## Rb<sub>2</sub>NaMoO<sub>3</sub>F<sub>3</sub> (No. 160), NM calculation
HSE results
volume: 15.9 Å³/atom

## Sr<sub>2</sub>NiRhO<sub>6</sub> (No. 87)
r²SCAN+U results
volume: 12.0 Å³/atom

## Na2OsVO6 (C2/m, #12)
HSE results
volume: 10.5 Å³/atom

## La<sub>2</sub>PdSiO<sub>6</sub> (No. 62)
r²SCAN+rVV10 results
volume: 13.6 Å³/atom

## LiVP<sub>2</sub>O<sub>7</sub> (No. 5)
r²SCAN+U results
volume: 10.6 Å³/atom

## Ir2SiO6 (P42/mnm)
r²SCAN results
volume: 9.7 Å³/atom

## ZrNbSi2 (P-6m2)
r²SCAN results
volume: 18.1 Å³/atom

## Rh<sub>4</sub>O<sub>3</sub> (No. 150)
r²SCAN results
volume: 11.8 Å³/atom

## GeNb<sub>2</sub>O<sub>7</sub> (No. 15)
r²SCAN+rVV10 results
volume: 10.9 Å³/atom

## NbMnSi (No. 189)
GGA-PBEsol results
volume: 13.5 Å³/atom
lab value: volume = 14.07 Å³/atom (diffraction)

## syngenite K<sub>2</sub>Ca(SO<sub>4</sub>)<sub>2</sub>·H<sub>2</sub>O
r²SCAN+rVV10 results
volume: 12.8 Å³/atom
lab value: volume = 13.08 Å³/atom (diffraction)

## Sr<sub>3</sub>HfO<sub>5</sub> (No. 26)
r²SCAN results
volume: 16.0 Å³/atom

## GeSi<sub>2</sub>O<sub>2</sub> (No. 17)
r²SCAN results
volume: 16.6 Å³/atom

## Cu<sub>2</sub>Co<sub>3</sub>O<sub>4</sub> (No. 7)
r²SCAN+U results
volume: 11.9 Å³/atom

## NaCa<sub>2</sub>CuS<sub>3</sub> (No. 160)
r²SCAN results
volume: 21.7 Å³/atom

## AlNbIrTe<sub>5</sub> (No. 11)
r²SCAN+rVV10 results
volume: 28.3 Å³/atom

## CoBTe<sub>3</sub> (No. 148)
r²SCAN+rVV10 results
volume: 20.9 Å³/atom

## Zn<sub>3</sub>O<sub>2</sub>Se (No. 4)
r²SCAN+rVV10 results
volume: 15.3 Å³/atom

## Na2CuO2 (Immm)
r²SCAN+U results
volume: 13.0 Å³/atom

## AlPO<sub>4</sub> (No. 131)
r²SCAN results
volume: 17.5 Å³/atom
lab value: AlPO4 (P3121): volume = 12.86 Å³/atom (diffraction)

## LiY2CoC2 (P42/mnm)
r²SCAN results
volume: 16.0 Å³/atom

## ordered In<sub>0.75</sub>Al<sub>0.25</sub>Bi (No. 111)
r²SCAN+rVV10 results
volume: 30.1 Å³/atom

## FeCmO3 (R3c)
r²SCAN+U results
volume: 11.8 Å³/atom

## Cs<sub>2</sub>BaU<sub>2</sub>O<sub>7</sub> (No. 139)
r²SCAN+U results
volume: 19.2 Å³/atom

## CaMnHf<sub>2</sub>Se<sub>6</sub> (No. 146)
r²SCAN results
volume: 25.2 Å³/atom

## Mn<sub>3</sub>B<sub>7</sub>O<sub>13</sub>I (No. 219)
r²SCAN+U results
volume: 9.7 Å³/atom
lab value: Mn3B7O13I (Pca21): volume = 9.79 Å³/atom (diffraction)

## ZnFeVO<sub>4</sub> (No. 74)
r²SCAN+U results
volume: 10.7 Å³/atom

## HfFe<sub>3</sub>Co<sub>8</sub>Ga<sub>4</sub> (No. 166)
r²SCAN results
volume: 11.9 Å³/atom

## CoSn<sub>3</sub> (No. 142)
r²SCAN results
volume: 21.0 Å³/atom

## LiAc2AgAs2Te (R3m)
r²SCAN+rVV10 results
volume: 28.6 Å³/atom

## SmBe<sub>2</sub>ScS<sub>5</sub> (No. 115)
r²SCAN+rVV10 results
volume: 18.4 Å³/atom

## Sc2Te2S (C2/m)
r²SCAN+rVV10 results
volume: 27.5 Å³/atom